At the r²SCAN level, substitutional C on the N site (CN) (next to 2 Ta and 4 W) in TaW2MoN4 in Amm2 (8.33% C) shows a lattice parameter a of 2.868 angstrom, a b-axis length of 5.777 angstrom, a unit cell dimension c of 10.02 angstrom, a doped-site bond distance d_avg, averaged over the 6 nearest neighbours of 2.201 angstrom and a relative change in mean atomic volume of 0.118 %.
At the PBE+D3(BJ) level, substitutional Br on the Se site (BrSe) in silicon(IV) selenide (SiSe2) in C2/c (1 in 24) shows a lattice parameter a of 11.21 angstrom, a b-axis length of 5.783 angstrom, a unit cell dimension c of 5.839 angstrom, a doped-site bond distance d_avg, averaged over the 2 nearest neighbours of 2.490 angstrom and a relative change in mean atomic volume of -0.437 %.
According to PBE+D3(BJ), TaMoSe4 in C2/m has a lattice parameter a of 25.76 angstrom, a b-axis length of 3.351 angstrom, a unit cell dimension c of 5.821 angstrom, a crystal density of 8.039 g/cm3, an avg. NN distance rNN of 2.553 angstrom and a conventional unit-cell parameter β of 102.9 degrees.
At the PBEsol level, WC-type tantalum monocarbide shows a lattice parameter a of 3.025 angstrom and a unit cell dimension c of 2.862 angstrom.
At the PBE level, substitutional I on the S site (IS) (site 2 of 2) in Cd4S3Te in Amm2 (8.33% I) shows a lattice parameter a of 4.375 angstrom, a b-axis length of 8.713 angstrom, a unit cell dimension c of 12.37 angstrom, a doped-site bond distance d_avg, averaged over the 4 nearest neighbours of 3.070 angstrom and a relative change in mean atomic volume of 3.594 %.
At the PBEsol level, substitutional Zn on the Ga site (ZnGa) (site 1 of 2) in Ga2AlP3 in P3m1 (1 in 8) shows a lattice parameter a of 3.847 angstrom, a unit cell dimension c of 9.429 angstrom, a doped-site bond distance d_avg, averaged over the 4 nearest neighbours of 2.339 angstrom and a relative change in mean atomic volume of -0.346 %.
According to r²SCAN, substitutional Sb on the Ge site (SbGe) (site 4 of 10) in Ge5Si3 in P3m1 (10% Sb) has a lattice parameter a of 3.962 angstrom, a unit cell dimension c of 26.50 angstrom, a doped-site bond distance d_avg, averaged over the 4 nearest neighbours of 2.631 angstrom and a relative change in mean atomic volume of 3.879 %.
According to PBEsol, Mg2CdO3 in C2/m has a lattice parameter a of 13.59 angstrom, a b-axis length of 3.096 angstrom, a unit cell dimension c of 6.262 angstrom and a conventional unit-cell parameter β of 103.8 degrees.
At the PBE level, substitutional Sb on the S site (SbS) in β-potassium bismuth disulfide (1 in 14) shows a lattice parameter a of 4.180 angstrom, a unit cell dimension c of 22.59 angstrom, a doped-site bond distance d_avg, averaged over the 6 nearest neighbours of 3.195 angstrom and a relative change in mean atomic volume of 2.362 %.
According to PBEsol, Hg5SSe4 in R3m has a lattice parameter a of 4.308 angstrom, a unit cell dimension c of 52.81 angstrom, a crystal density of 7.927 g/cm3, an avg. NN distance rNN of 2.626 angstrom and a min. internuclear distance of 2.551 angstrom.
Measurements on Ca2Au2Pb (P4/mbm) find a = 8.038, c = 3.825 Å (293 K, diffraction). According to LDA, Ca2Au2Pb in P4/mbm has a lattice parameter a of 7.835 angstrom, a unit cell dimension c of 3.800 angstrom, a crystal density of 9.700 g/cm3, an avg. NN distance rNN of 2.900 angstrom and a min. internuclear distance of 2.761 angstrom.
According to PBEsol, AuIn2Sb2 in P-1 has a lattice parameter a of 6.498 angstrom, a b-axis length of 6.522 angstrom and a unit cell dimension c of 6.556 angstrom.